Q: What does PET-OMat-S+D3(BJ) (machine-learned potential) give for ordered SnS₁.₅Se₀.₅ [P3m1] ((112̄0) in-plane biaxial strain of -3%)?
A: The average volume per atom is 22.4 Å³/atom.

Task: estimate the PBE+U result for Rb4Cu3FeF12 [Amm2].
Answer: heat of formation -2.48 eV per atom

Q: What does optB88-vdW give for the strontium oxide SrO₂ [I4/mmm]?
A: The directionally averaged hole effective mass (harmonic mean) is 2.557 m_e.

Q: What does PET-OMAD-S (machine-learned potential) give for As₂Re₃S₃ [P6̄2m]?
A: The lowest optical phonon frequency at Γ (imaginary shown as negative) is 78.03 1/cm.

Q: What does GGA-PBEsol give for the Ni-In-Bi compound Ni₈In₃Bi [P6̄m2] (under an applied pressure of 1.5 GPa)?
A: The density of states within about 0.4 eV of the Fermi energy is 0.751 states/eV per atom.

Q: What does GGA-PBEsol give for rhombohedral BaO₃Ti?
A: The average volume per atom is 12.7 Å³/atom.
Experiment gives BaO3Ti (R3m) a volume of 12.83 Å³/atom (diffraction).

Task: estimate the GGA-PBE result for the Mg-La-Co compound Mg₁₇La₂Co₄ [I4̄2m].
Answer: largest local spin magnetic moment μ_spin 0.000 μB

Q: What does r²SCAN give for HfGeO4 [P-421m] (remark: doubtful: it includes the strain energy of another functional's geometry)?
A: The heat of formation is -2.79 eV per atom.

Task: estimate the GGA-PBEsol result for ordered Cd₀.₅Zn₀.₅O [P4̄m2] (+0.75% axial strain in the [100] direction) (remark: without LO-TO splitting).
Answer: maximum zone-center phonon frequency (no LO-TO splitting) 492 1/cm

Task: estimate the GGA-PBEsol result for C₃Nb₄Si [P6₃/mmc] (remark: doubtful).
Answer: density of states within about 0.4 eV of the Fermi energy 0.408 states/eV per atom

Q: What does LDA give for an ultrathin sheet of iron bismuth selenide FeBi₂Se₄ (biaxial strain ε_∥ = +3%)?
A: The average distance from each atom to its closest neighbor is 2.738 Å, the out-of-plane distance between the outermost atoms is 9.571 Å, the minimum first-shell distance around Fe is 2.643 Å and the distance from iron to the furthest atom in its first coordination sphere is 2.643 Å.

Q: What does PET-OMat-S (machine-learned potential) give for the gallium aluminum antimonide Ga₆AlSb₇ [R3m]?
A: The lowest optical phonon frequency at Γ (imaginary shown as negative) is 26.42 1/cm.